First-principles data

Ti2SiGeO8 (Imm2), ε_biax = -1% in the (001) plane by DFT (r2SCAN) -> volume 9.4 Å³/atom
body-centered cubic Ta, under 2 GPa by DFT (PBEsol) -> elastic constant C44 78.41 GPa, Poisson's ratio (Hill average) 0.351, longitudinal speed of sound in a polycrystal 4.257 km/s, transverse speed of sound in a polycrystal 2.040 km/s, elastic Debye temperature 263.2 K; vs experiment: Ta (Im-3m) at ambient pressure: longitudinal speed of sound 4.16 km/s (300 K, Hill average of single-crystal elastic constants), transverse speed of sound 2.09 km/s (polycrystal); Ta (bcc, Im-3m) at ambient pressure: C44 82.5 GPa (298 K), Poisson's ratio 0.342 (298 K), Debye temperature 240 K
RuNiAl2 (P4/mmm), ε_biax = -1.6% in the (001) plane by DFT (PBEsol) (remark: without LO-TO splitting) -> top optical phonon 383 cm-1
HfZrSnSe6, two-dimensional structure, lattice fixed to that of HfZrTiSe6 by DFT (PBE) -> electron affinity 5.45 eV
LiFe6Ge4 (R-3m), ε_biax = +0.75% in the (0001) plane by DFT (PBEsol) -> net moment 0.85 μB/atom
LaYO3 (P3m1), under uniaxial strain of -0.75% in the [0001] direction by SCAN -> energy relative to the unstrained cell 0.363 meV/atom, uniaxial stress, positive in tension -0.801 GPa
InGaPAs (P3m1) by DFT (PBE) -> lattice constant a 4.125 Å, lattice constant c 13.65 Å, density 4.798 g/cm³, mean distance to the nearest neighbour 2.498 Å, shortest distance from In to its first shell of neighbours 2.551 Å, longest distance from In to its first shell of neighbours 2.676 Å
Cu3HgC (Pm-3m), ε_biax = -2.4% in the (001) plane by DFT (PBE) -> density of states within about 0.2 eV of the Fermi level 0.299 states/eV per atom, energy relative to the unstrained cell 11.93 meV/atom, mean in-plane stress, positive in tension -6.620 GPa
LiCdP (F-43m), lattice fixed to that of LiZnP by DFT (PBE) -> mean electron mass 0.34 m_e
TiCoPdSn (F-43m), at 15 GPa by DFT (PBE) -> density of states within about 0.2 eV of the Fermi level 0.901 states/eV per atom, mean Fermi velocity 2.362 10⁵ m/s
Ge2ZrTiO6 (P4/mmm) by DFT-LDA -> calculated band gap 0.93 eV
In2GaAl2As5 (R3m), -3% biaxial strain in the (11-20) plane by PBE+D3(BJ) -> volume 24.2 Å³/atom
PtPdSnSi (Pmc2_1), ε_biax = -1% in the (010) plane by PET-OMat-S (machine-learned potential) -> energy relative to the unstrained cell 1.788 meV/atom, mean in-plane stress, positive in tension -1.569 GPa
SnSi3O8 (Cmmm) by DFT (PBE) -> calculated band gap 3.42 eV
HfZrTi2O8 (Pmm2), +1.5% shear strain between [001] and [010] by DFT (PBEsol) -> mean electron mass 0.72 m_e
AlBN2 (R3m), +1% biaxial strain in the (0001) plane by DFT (PBEsol) (remark: without LO-TO splitting) -> top optical phonon 1020 cm-1